Computed values

compound & symmetry & method & result & observed \\
\hline
Eu1 Ge1 S4 Zn1 & Fddd, orthorhombic & GGA-PBE & a 12.280 Å; unit cell dimension b 20.512 Å; c 20.563 Å & a = 12.234, b = 20.398, c = 20.682 Å (296 K, diffraction, on the paper's own axes) \\
Al14 Ca12 O33 & I$\bar{4}$, tetragonal & PBE0 & a 12.007 Å; c 11.907 Å & - \\
CaB3O3(OH)5·4H2O & P21/c & r2SCAN0 & a 8.315 Å; unit cell dimension b 12.025 Å; c 10.536 Å; β 114.04 ° & - \\
B4 Tb1 & P4/mbm, tetragonal & optB88-vdW & a 7.112 Å; c 4.033 Å & a = 7.118, c = 4.029 Å (tetragonal) \\
fersmite (CaNb$_2$O$_6$) & - & B3LYP & a 15.071 Å; unit cell dimension b 5.935 Å; c 5.237 Å & a = 14.94, b = 5.73, c = 5.22 Å (single crystal, single-crystal X-ray photographs, on the paper's own axes) \\
olivine LiFePO$_4$ & - & RPBE & a 10.599 Å; unit cell dimension b 6.114 Å; c 4.802 Å & a = 10.324, b = 6.006, c = 4.69 Å (293 K, diffraction, on the paper's own axes) \\
wolframite InTaO4 & P2/c & GGA-PBEsol & a 4.835 Å; unit cell dimension b 5.804 Å; c 5.163 Å; β 91.24 ° & a = 4.826, b = 5.775, c = 5.155 Å (wolframite, powder XRD, on the paper's own axes) \\
rock-salt PbSe & Fm-3m & GGA-PBEsol & a 6.093 Å & a = 6.147 Å (300 K) \\
Ge1 K4 P4 S12 & C2/c, monoclinic & vdW-DF-cx & a 11.943 Å; unit cell dimension b 7.770 Å; c 23.247 Å; β 99.65 ° & - \\
hexagonal FeGe & P6/mmm, hexagonal & DFT-LDA & a 4.864 Å; c 3.914 Å & a = 4.997 Å (hexagonal) \\
rock salt LiI & - & SCAN & a 6.001 Å & a = 6 Å (rock salt, X-ray diffraction) \\
PrH2 & Fm-3m & DFT-LDA & a 5.463 Å & a = 5.517 Å (fcc) \\